Computed values

compound & space group & case & method & average volume per atom [Å3/atom] & lab value \\
\hline
SrTiO$_3$ & P4mm & - & AM05 & 11.9 & SrTiO3 (Pm-3m): volume 11.85 Å³/atom (diffraction) \\
RbBaInP$_2$ & P-4m2 & - & GGA-PBEsol & 39.0 & - \\
Ag3AuCl4 & P-43m & - & GGA-PBE & 27.6 & - \\
δ-WN & P-6m2 & (11-20) biaxial strain, ε = -1% & GGA-PBE & 10.2 & unstrained WN (P-6m2): volume 10.23 Å³/atom (diffraction) \\
Cd$_4$Mg$_3$ZnTe$_8$ & I-4m2 & under 1.5 GPa pressure & GGA-PBEsol & 31.9 & - \\
BaAgBi & P6$_3$/mmc & under 1.5 GPa pressure & optB86b-vdW & 31.3 & BaAgBi (P63/mmc) at ambient pressure: volume 32.17 Å³/atom (293 K, diffraction) \\
LiAgSe & P4/nmm & - & MACE-MPA-0 (machine-learned potential) & 18.5 & - \\
Ba$_2$ZrHfO$_6$ & Fm-3m & - & SevenNet-0 (machine-learned potential) & 15.1 & - \\
Hf$_3$ZrN$_2$ & Cc & - & GGA-PBE & 15.6 & - \\
ZrSe$_2$ & P4$_2$/nmc & - & r²SCAN & 24.1 & - \\
low cristobalite (SiO$_2$) & - & - & GGA-PBEsol & 12.7 & volume 14.40 Å³/atom (338 K, diffraction) \\
Ni$_3$Sn$_3$Si & Cm & - & GGA-PBEsol & 16.2 & - \\
GeZn2O3 & P63mc & - & GGA-PBE & 13.8 & - \\
Ti2SeS & Imm2 & - & PET-OMAD-S (machine-learned potential) & 15.4 & - \\
VSnSe$_4$ & P-3m1 & antiferromagnetic order between adjacent (0001) planes & PBE+D3(BJ) & 22.4 & - \\
Hf$_2$TiC$_3$ & Immm & - & PET-OMAD-S (machine-learned potential) & 11.5 & - \\